Simulation summary

r2SCAN meta-GGA gives Cu3Ti8S16 (C2/m) a volume per atom of 17.5 Å3/atom. r2SCAN meta-GGA predicts that tetragonal AuAgMg2 (P4/mmm) has a volume per atom of 17.7 Å3/atom. r2SCAN meta-GGA predicts that monoclinic Pu3LaCs2O12 (C2/m) has a volume per atom of 18.2 Å3/atom. r2SCAN meta-GGA predicts that hexagonal silver trifluoride (P6122) has a volume per atom of 14.1 Å3/atom. r2SCAN meta-GGA predicts that rhombohedral InCe3Na4S8 (R-3m) has a volume per atom of 24.0 Å3/atom. r2SCAN meta-GGA gives rhombohedral GaFe8Ti3 (R3m) a volume per atom of 13.1 Å3/atom. Measurements on C7H5Br2NO2 (P-1) find a volume of 12.35 Å³/atom (293 K, diffraction). r²SCAN+rVV10 predicts that C7H5Br2NO2 (P-1) has a volume per atom of 11.8 Å3/atom. r²SCAN+rVV10 predicts that rhombohedral SnNp3Rb3S8 (R-3m) has a volume per atom of 29.5 Å3/atom. r²SCAN+rVV10 gives triclinic Sc2Se5O13 (P-1) a volume per atom of 13.2 Å3/atom. r²SCAN+rVV10 gives monoclinic MnZn4Te5 (Cm) a volume per atom of 28.7 Å3/atom. r2SCAN meta-GGA predicts that V5Ru6Rh (Immm) has a volume per atom of 13.5 Å3/atom. r2SCAN meta-GGA gives tetragonal Ir4MnY2P3 (P-4m2) a volume per atom of 16.2 Å3/atom.